InB7N8 in Cmm2
functional: rev-vdW-DF2
calculated smallest direct gap: 2.740 eV

R-Nb<sub>2</sub>O<sub>5</sub>, (001)-plane biaxial strain: +2%
functional: SevenNet-0 (machine-learned potential)
volume: 15 Å³/atom
expt.: unstrained Nb2O5 (C2/m): volume 14.64 Å³/atom (diffraction)

Cs2TiF6 in P-3m1
functional: WC
calculated band gap: 5.0 eV

WC-type MoN
functional: PBE+rVV10L
volume: 10 Å³/atom
expt.: MoN (P63mc): volume 10.01 Å³/atom (diffraction)

Ta6GaSn in P-6m2
functional: DFT (PBE)
density of states within about 0.2 eV of the Fermi level: 1.190 states/eV per atom

InBPSb in R3m
functional: DFT (PBE)
bulk modulus: 69 GPa

TaGe in P63/mmc
functional: PW91
density of states within about 0.2 eV of the Fermi level: 0.842 states/eV per atom
mean Fermi velocity: 3.895 10⁵ m/s

hafnium zirconium niobium oxide HfZrNb<sub>2</sub>O<sub>8</sub> in P-4m2, (001)-plane biaxial strain: +1.5%
functional: DFT (r2SCAN)
remark: doubtful
density of states within about 0.4 eV of the Fermi level: 0.498 states/eV per atom

barium strontium ruthenium oxide BaSrRu<sub>2</sub>O<sub>6</sub> in P4/mmm, ε<sub>biax</sub> = -4.5% in the (001) plane, all other strains zero
functional: DFT (PBE)
mean distance to the nearest neighbour: 2.092 Å
shortest distance from Sr to its first shell of neighbours: 2.708 Å
longest distance from Sr to its first shell of neighbours: 2.717 Å

Hg2SnSe4 in I-4, -1% biaxial strain in the (001) plane
functional: DFT (PBE)
calculated smallest direct gap: 0.247 eV

IrRhCu<sub>6</sub> intermetallic in P-6m2
functional: PET-OMAD-S (machine-learned potential)
shear modulus (Hill average): 46.73 GPa
Young's modulus (Hill average): 129.6 GPa
elastic constant C11: 262.2 GPa
elastic constant C12: 193.8 GPa
elastic constant C13: 120.6 GPa
elastic constant C33: 325.8 GPa

Si8C7Ge in Pm, +2% biaxial strain in the (100) plane, other dimensions held
functional: PET-OMat-S (machine-learned potential)
energy relative to the unstrained cell: 12.21 meV/atom
mean in-plane stress, positive in tension: 8.090 GPa

WGeSi in Cmcm, -1.6% uniaxial strain along [100]
functional: DFT (LDA)
density of states within about 0.2 eV of the Fermi level: 0.160 states/eV per atom
energy relative to the unstrained cell: 5.280 meV/atom
uniaxial stress, positive in tension: -7.482 GPa

rocksalt AlN
functional: DFT (PBE)
mean electronic relative permittivity: 5.184
long-wavelength refractive index (mean over directions): 2.277
birefringence (extraordinary less ordinary index): 0.000
expt.: AlN (P63mc): electronic permittivity 4.6, refractive index 2.15 (infrared)

Si<sub>4</sub>GeSn<sub>3</sub> in P2, +1.5% [001]/[010] shear strain
functional: DFT (PBEsol)
mean distance to the nearest neighbour: 2.477 Å
shortest distance from Si to its first shell of neighbours: 2.403 Å
longest distance from Si to its first shell of neighbours: 2.598 Å

monoclinic AlBiMg10 in #5
functional: DFT (PBE)
volume: 23 Å³/atom

SrCa2F6 in I4/mmm, +2% biaxial strain in the (001) plane, other dimensions held
functional: r²SCAN+D3(BJ)
calculated smallest direct gap: 7.708 eV

BAlSbAs in P1
functional: DFT (LDA)
remark: doubtful: it includes the strain energy of another functional's geometry
formation energy: 0.1 eV/atom

indium gallium aluminum nitride In<sub>4</sub>Ga<sub>3</sub>AlN<sub>8</sub> in P-4, (001)-plane biaxial strain: +3%
functional: DFT (PBEsol)
strain normal to the (001) plane: -3.947 %

WMo intermetallic in Cmmm, +1.6% uniaxial strain parallel to [001]
functional: EAM (force field)
remark: without LO-TO splitting
highest zone-center phonon frequency: 258 cm-1

NaSn<sub>3</sub> intermetallic in Pm-3m
functional: DFT (LDA)
density of states within about 0.2 eV of the Fermi level: 0.407 states/eV per atom

Ba2ZrPbO6 in Fm-3m, -0.75% biaxial strain in the (111) plane
functional: PET-OMat-S (machine-learned potential)
energy relative to the unstrained cell: 1.310 meV/atom
mean in-plane stress, positive in tension: -1.789 GPa

PbSiC<sub>2</sub> in P3m1, P3m1 configuration, 12% heteroatomic pairs
functional: DFT (PBEsol)
remark: doubtful: it includes the strain energy of another functional's geometry
formation energy: 0.9 eV/atom

Ba<sub>3</sub>MgP<sub>2</sub>O in P4/mmm
functional: SevenNet-l3i5 (machine-learned potential)
formation energy: -1.3 eV/atom